compound & symmetry & system & method & remark & result & experiment \\
\hline
CsBiTe₂ & R3m & - & GGA-PBEsol & doubtful & average high-frequency dielectric constant 11.31; polarization-averaged long-wavelength refractive index 3.363 & - \\
Cs2AgBiBr6 & Fm-3m & -1.2% biaxial strain in the (001) plane & GGA-PBEsol & - & average high-frequency dielectric constant 5.548; polarization-averaged long-wavelength refractive index 2.355; optical birefringence (extraordinary minus ordinary) -0.045 & - \\
Li3N & P6/mmm & +2.4% biaxial strain in the (0001) plane & GGA-PBEsol & doubtful & average high-frequency dielectric constant 5.990; polarization-averaged long-wavelength refractive index 2.448 & unstrained Li3N (P6/mmm): refractive index = 2.12 (at 589 nm) \\
SnMg₅Se₄Te₂ & P3m1 & - & EV93 & - & average high-frequency dielectric constant 5.329; polarization-averaged long-wavelength refractive index 2.308 & - \\
AlSb & F-43m & - & GGA-PBEsol & - & average high-frequency dielectric constant 11.85; polarization-averaged long-wavelength refractive index 3.442; optical birefringence (extraordinary minus ordinary) 0.000 & electronic permittivity = 9.88 (zincblende, 300 K), refractive index = 3.445 (at 1100 nm, 300 K, transmission and reflectance) \\
rhombohedral potassium metaniobate & R3m & under biaxial strain of -2% in the (10-10) plane & LDA & - & average high-frequency dielectric constant 5.635; polarization-averaged long-wavelength refractive index 2.374 & unstrained KNbO3 (Amm2): electronic permittivity = 4.69, refractive index = 2.33 (at 633 nm) \\
GaAlPAs & Pmm2 & +1.5% biaxial strain in the (100) plane & GGA-PBEsol & doubtful & average high-frequency dielectric constant 10.65; polarization-averaged long-wavelength refractive index 3.263 & - \\
Zr2N2O & I4/mmm & - & GGA-PBEsol & - & average high-frequency dielectric constant 5.957; polarization-averaged long-wavelength refractive index 2.441 & - \\
Ac2SeTeCl2 & P-3m1 & - & GGA-PBEsol & doubtful & average high-frequency dielectric constant 7.622; polarization-averaged long-wavelength refractive index 2.761 & - \\
Cd₃SbBr₃ & Pm & - & GGA-PBEsol & doubtful & average high-frequency dielectric constant 6.929; polarization-averaged long-wavelength refractive index 2.632 & - \\
SrLa₂Te₂F₄ & I4/mmm & - & GGA-PBEsol & doubtful & average high-frequency dielectric constant 6.919; polarization-averaged long-wavelength refractive index 2.630 & - \\
MgCd₂ZnSe₄ & P-42m & - & GAM & doubtful & average high-frequency dielectric constant 6.514; polarization-averaged long-wavelength refractive index 2.552 & - \\
willemite-II Si3N4 & I-43d & - & LDA & - & average high-frequency dielectric constant 4.702; polarization-averaged long-wavelength refractive index 2.168; optical birefringence (extraordinary minus ordinary) 0.000 & Si3N4 (P63/m): electronic permittivity = 4; Si3N4 (phase not stated): refractive index = 2.03 (at 589 nm) \\
LiGaSe2 & P-4m2 & - & GGA-PBEsol & doubtful & average high-frequency dielectric constant 6.168; polarization-averaged long-wavelength refractive index 2.483 & - \\
Tl₃AsS₃ & R3m & under biaxial strain of +0.8% in the (0001) plane & GGA-PBEsol & doubtful & average high-frequency dielectric constant 11.19; polarization-averaged long-wavelength refractive index 3.345 & - \\
Cd₃Zn₂Te₅ & I-4m2 & - & GGA-PBEsol & doubtful & average high-frequency dielectric constant 9.329; polarization-averaged long-wavelength refractive index 3.054 & - \\
LiBa₂AgP₂ & P-6m2 & - & SOGGA11 & doubtful & average high-frequency dielectric constant 9.520; polarization-averaged long-wavelength refractive index 3.085 & - \\
HgZn₃Se₄ & I-42m & - & GGA-PBEsol & doubtful & average high-frequency dielectric constant 9.423; polarization-averaged long-wavelength refractive index 3.070 & - \\
GaBPAs & Pmm2 & - & HLE16 & doubtful & average high-frequency dielectric constant 9.708; polarization-averaged long-wavelength refractive index 3.116 & - \\
YGaH6 & Fm-3m & - & AK13 & - & average high-frequency dielectric constant 3.198; polarization-averaged long-wavelength refractive index 1.788; optical birefringence (extraordinary minus ordinary) 0.000 & - \\
Mg₄S₂SeTe & P3m1 & under biaxial strain of -2% in the (0001) plane & GGA-PBEsol & doubtful & average high-frequency dielectric constant 4.796; polarization-averaged long-wavelength refractive index 2.190 & - \\
Cd₃Be₂Se₅ & Imm2 & - & GGA-PBEsol & doubtful & average high-frequency dielectric constant 7.208; polarization-averaged long-wavelength refractive index 2.685 & - \\
MgZnSSe & Pm & under biaxial strain of -1.6% in the (001) plane & N12 & - & average high-frequency dielectric constant 5.129; polarization-averaged long-wavelength refractive index 2.265 & - \\
K₂HfPoO₆ & Fm-3m & - & GGA-PBEsol & doubtful & average high-frequency dielectric constant 5.373; polarization-averaged long-wavelength refractive index 2.318 & - \\